SevenNet-l3i5 (machine-learned potential) predicts that fluorine-site oxygen (O$_{F}$) (site 3 of 3) in F8 In1 Pd2 [C2/m, monoclinic] (substituted fraction x = 1/24) has a substitutional energy of 2.43 eV.
HSE06 predicts that zirconium orthogermanate [P4/nbm, tetragonal] has a theoretical band gap of 5.39 eV.
LDA gives AuAg6Zn2 [C2/m] (remark: doubtful) a density of states N(E) averaged over approximately E$_{F}$ ± 0.2 eV of 0.239 states/eV per atom.
PBEsol predicts that Cu2 Ni1 Sn4 (0001) [R$\bar{3}$m, rhombohedral] (d$_{slab}$ = 8.8 Å) has a theoretical band gap of 0.00 eV.
PBEsol predicts that Co3 Ni2 [R$\bar{3}$m, rhombohedral] has a bulk modulus B$_{0}$ of 237 GPa.
r2SCAN+rVV10 predicts that TaW2 [P21/m] has a density of states N(E) averaged over approximately E$_{F}$ ± 0.4 eV of 0.454 states/eV per atom.
PBEsol gives Au2SnBi [Pmmn] a bulk modulus B$_{0}$ of 92 GPa.
HSE06 predicts that a neutral Rb-on-K antisite in MgKRbH4 [I4mm] (periodic cell with 63 atoms) has a theoretical widest gap in the density of states around E$_{F}$ of 4.359 eV and a theoretical HOMO-LUMO energy gap ΔE$_{HL}$ of 4.359 eV.
As measured, undoped Ni2Mo3O8 (polar hexagonal A2Mo3O8 (kamiokite type), P63mc) has a band gap of 1.7 eV (single crystal, optical transmittance). PBE0-1/3 predicts that Nb substituting for Mo in Ni2Mo3O8 [P63mc] (1 in 6) (remark: doubtful: the cells may differ in a second way, such as a distortion that only some of them made, so their differences needn't come from the stated change) has a theoretical widest gap in the density of states around E$_{F}$ of 2.596 eV, a theoretical HOMO-LUMO energy gap ΔE$_{HL}$ of 2.596 eV and a total spin moment m$_{s}$ of the cell of 7 μ_B.
PBEsol predicts that Fr2 Nb1 Rb1 Te4 [I$\bar{4}$2m, tetragonal] (remark: without LO-TO splitting) has a highest optical phonon frequency at Γ of 253 1/cm.
optB86b-vdW gives Hf2 S8 Ta1 Zr1 [Cm, monoclinic] a density of states N(E) averaged over approximately E$_{F}$ ± 0.4 eV of 0.290 states/eV per atom.
PBEsol predicts that the (001) surface of NaLiZnSe2 [C2/m] (7.9 Å film) has a theoretical band gap of 1.84 eV.
vdW-DF gives Ba4 In1 O1 (001) [I4$_{1}$/a, tetragonal] (d$_{slab}$ = 18.0 Å) a work function φ of 0.40 eV.
LDA predicts that Al4 N1 P3 [R3m, rhombohedral] has a m$_{e}$* of 0.18 m_0.
HSE06 predicts that Cd1 Hg4 Se4 Te1 (100) [I$\bar{4}$m2, tetragonal] (d$_{slab}$ = 6.6 Å) has a theoretical min. direct gap of 1.196 eV.
PBEsol predicts that oxygen-site carbon (C$_{O}$) (site 1 of 2) in Rh2O3(II)-type diiron trioxide (substituted fraction x = 1/24) (remark: doubtful: the moment doesn't fit the electron count, so bands are partly filled on this k-mesh) has a density of states N(E) averaged over approximately E$_{F}$ ± 0.4 eV of 0.795 states/eV per atom, a spin polarisation in the vicinity of the Fermi level of -76.25 %, a total spin moment m$_{s}$ of the cell of 17.88 μ_B and a highest spin magnetic moment among all atomic sites of 1.339 μ_B.
PBEsol gives β-plumbic oxide (110) (d$_{slab}$ = 10.6 Å) (remark: doubtful: the gap is so narrow that the bands may be crossed or inverted) a theoretical min. direct gap of 0.109 eV.
rev-vdW-DF2 gives a film with its surfaces parallel to the (11$\bar{2}$0) planes of As2 Au1 Cs3 K2 (around 9 Å in thickness, indices relative to the ordered structure's axes, outermost Au exchanged for Ag) an E$_{vac}$ − E$_{CBM}$ of 2.60 eV.
PBEsol gives Fe5 Sn1 [P$\bar{3}$m1, trigonal] an elastic stiffness constant C$_{13}$ of 94.14 GPa, an elastic stiffness constant C$_{33}$ of 269.7 GPa, an elastic stiffness constant C$_{44}$ of 68.98 GPa, a highest spin magnetic moment among all atomic sites of 2.476 μ_B, a Hill-averaged Poisson ratio of 0.324 and a speed of sound (longitudinal, polycrystalline) of 5.422 km s⁻¹.
MACE-MPA-0 (machine-learned potential) gives Cl1 H2 O2 Tb1 [P2$_{1}$/m, monoclinic] (remark: not the ground state) a ΔE$_{f}$ of -2.27 eV atom⁻¹.
PBEsol predicts that Ag1 Au3 Zn4 [R$\bar{3}$m, rhombohedral] has a density of states N(E) averaged over approximately E$_{F}$ ± 0.4 eV of 0.239 states/eV per atom.
HSE06 predicts that the (11-20) surface of Nb4AlGeC2 [P-6m2] (6.3 Å film) (remark: doubtful) has a density of states N(E) averaged over approximately E$_{F}$ ± 0.2 eV of 0.314 states/eV per atom.
MACE-MPA-0 (machine-learned potential) predicts that Ga1 Nb1 O6 Sr2 [I4/m, tetragonal] has a frequency of the lowest Γ-point optical mode (negative values denote imaginary frequencies) of -35.40 1/cm.
BEEF-vdW gives C2 N3 Ti5 [Immm, orthorhombic] a volume of 9.9 A^3/atom.
vdW-DF3-opt2 predicts that carbon-site silicon (Si$_{C}$) (site 3 of 3) in C3 Cu2 S3 [P$\bar{1}$, triclinic] (16.7% Si doping) has a density of states N(E) averaged over approximately E$_{F}$ ± 0.4 eV of 0.254 states/eV per atom.
HSE12s predicts that Au1 Si1 Y1 [Pnma, orthorhombic] has a density of states N(E) averaged over approximately E$_{F}$ ± 0.4 eV of 0.268 states/eV per atom.
r2SCAN+SOC gives boron-site nitrogen (N$_{B}$) in B1 Pt3 [P222$_{1}$, orthorhombic] (substituted fraction x = 1/8) a density of states N(E) averaged over approximately E$_{F}$ ± 0.4 eV of 0.467 states/eV per atom.
PBEsol predicts that Nb1 Pd1 Ti2 [P4/mmm, tetragonal] has a density of states N(E) averaged over approximately E$_{F}$ ± 0.2 eV of 0.844 states/eV per atom, an avg. Fermi velocity v$_{F}$ of 3.669 10⁵ m/s, a Hill shear modulus of 54.58 GPa, an E$_{VRH}$ of 146.8 GPa, an elastic stiffness constant C$_{11}$ of 209.8 GPa and an elastic stiffness constant C$_{12}$ of 155.0 GPa.
MVS predicts that Al8 Ca1 Sr3 [Cm, monoclinic] has a density of states N(E) averaged over approximately E$_{F}$ ± 0.4 eV of 0.424 states/eV per atom.
SG4 gives Ba1 Ga2 Ir1 (10$\bar{1}$0) [P6$_{3}$/mmc, hexagonal] (d$_{slab}$ = 3.7 Å) (remark: doubtful) a work function φ of 3.06 eV.
PBEsol gives V substituting for Al in FeAl [Pm-3m] (1 in 16) a length of lattice vector a of 2.842 Å, a mean dopant–neighbour distance over the 8 closest atoms of 2.441 Å and an atomic volume change ΔΩ/Ω$_{0}$ of -0.366 %.
HSE06 predicts that the (100) surface of Ga2Al3Sb5 [I-4m2] (6.5 Å film) has a theoretical band gap of 0.53 eV.